| compound | symmetry | method | calculated band gap [eV] | experimental value |
|---|---|---|---|---|
| SnGeS3 | P21/c | hybrid DFT (HSE06) | 2.1 | band gap 2.23 eV |
| Zr3Y4O12 | No. 2 | r²SCAN-L | 4.3 | - |